Simulation summary

| compound | space group | system | method | largest spin moment on one atom [μB] | expt. |
|---|---|---|---|---|---|
| rhombohedral LaFeS3 | R3m | - | DFT-PBE | 2.763 | - |
| cubic Pb2NiMoO6 | Fm-3m | - | DFT-PBE | 1.613 | - |
| tetragonal MnO2 | P42nm | +3% biaxial strain in the (001) plane | PBEsol+U | 3.009 | unstrained MnO2 (rutile, P42/mnm): ordered moment = 2.34 μB (for Mn, neutron scattering) |
| MgMnTe2 | P-4m2 | - | r²SCANh | 4.446 | - |
| K2MgCrF6 | I4/mmm | at 10 GPa | PBE0 | 3.749 | - |
| V5BO9 | Cmc21 | - | DFT (r2SCAN) | 1.940 | - |
| KLaCrO3 | C2 | +2.4% biaxial strain in the (001) plane | BLYP | 2.543 | - |
| CuCl2 | - | sheet, +3% uniaxial strain in its plane, at right angles to a shortest lattice vector, other dimensions held | WC | 0.057 | - |